Q: What does DD-RSH-CAM give for Sr2Sc2O5 (space group P4/mmm)?
A: The calculated lowest direct bandgap is 4.810 eV.

Task: estimate the PBEsol result for Hg3Zn5S7Se (space group P3m1).
Answer: E_f -0.52 eV atom⁻¹

Task: estimate the PBEsol result for gadolinium carbide (Gd2C) (space group R-3m) ([0001] axis strained uniaxially by -2%).
Answer: strain averaged over the two transverse directions 0.245 %

Q: What does LDA give for VCo (space group Pm-3m) (+3% uniaxial strain along [111], other dimensions held)?
A: The m_L (most magnetic element) is 0.035 μ_B, the E_strained − E_unstrained is 10.66 meV/atom and the σ (uniaxial, tension positive) is 10.02 GPa.

Q: What does PBEsol give for MoGa2 intermetallic (space group P6222) ((0001) biaxial strain, ε = -1.5%)?
A: The mean atomic volume is 17.0 Å^3/atom.

When Ba2CoMoO6 (Fm-3m) is measured, the volume is 13.22 Å³/atom (diffraction).
Q: What does LDA give for Ba2CoMoO6 (space group Fm-3m)?
A: The mean atomic volume is 12.5 Å^3/atom.

Task: estimate the PBEsol+SOC result for VRh intermetallic (space group Cmmm).
Answer: density of electronic states g(E) within roughly 0.2 eV on either side of the Fermi level 0.806 states/eV per atom and average Fermi velocity 2.606 10⁵ m/s

Task: estimate the HSE06 result for calcium magnesium sulfide (Ca3MgS4) (space group Cmmm).
Answer: photon energy at which the absorption coefficient reaches 10 μm⁻¹ 4.647 eV, R at 589 nm 14.42 %, n(589 nm) 2.225, extinction coefficient k at 589 nm 0.000, n(193 nm) 2.505 and extinction coefficient k at 193 nm 1.212

Q: What does rVV10 give for C8H8OSe2 (space group P-1) (at a pressure of 1 GPa)?
A: The hole effective mass (harmonic mean over directions) is 2.205 m_0.

Task: estimate the HSE06 result for barium titanium tin oxide (Ba2Ti2SnO8) (space group C2/m).
Answer: calculated lowest direct bandgap 4.456 eV

Task: estimate the QSGW result for aluminum silicide (Al6Si5) (space group R-3c) ([0001] axis strained uniaxially by -1%).
Answer: calculated lowest direct bandgap 1.415 eV

Q: What does B1WC give for C10H12As2 (space group P-1)?
A: The calculated lowest direct bandgap is 3.814 eV.

Task: estimate the HSE06 result for Mo3Pd intermetallic (space group Pm-3n).
Answer: lowest optical phonon frequency at Γ (imaginary shown as negative) 100.1 cm-1

Q: What does PBEsol give for Ta5NbMo6 intermetallic (space group Immm) ((100) biaxial strain, ε = -1.5%)?
A: The calculated energy gap is 0.00 eV.

Task: estimate the PBEsol result for Mn5Fe4Ni intermetallic (space group P4/mmm).
Answer: density of electronic states g(E) within roughly 0.2 eV on either side of the Fermi level 1.127 states/eV per atom, spin polarisation in the vicinity of the Fermi level 49.97 %, max. atomic spin moment m_s 2.765 μ_B, MAE (positive for easy axis) -0.021 meV/atom, K_MCA (> 0 for an easy axis) -0.306 MJ/m³ and m_L (most magnetic element) 0.014 μ_B

Task: estimate the r2SCAN result for magnesium lead mercury selenide (Mg2PbHg4Se7) (space group R3m) (at a pressure of 1 GPa).
Answer: calculated energy gap 0.24 eV